Calculated properties

Formula, Space group, experiment, Functional, Result
RbFeMo2O8, P-3m1, -, r2SCAN+D4, atomic volume 17.2 A^3/atom
SrGeO3, Pm-3m, "static permittivity = 100 (perovskite, approximate, powder compact, capacitance at 100 kHz, decompressed high-pressure phase, far-IR reflectivity and capacitance)", r2SCAN+D4, static εr 19.8
cristobalite-type BPO4, -, volume = 10.38 Å³/atom (diffraction), HSE06, atomic volume 10.7 A^3/atom
Cr2SiO4, Fddd, -, r2SCAN+rVV10, formation energy per atom -2.38 eV/atom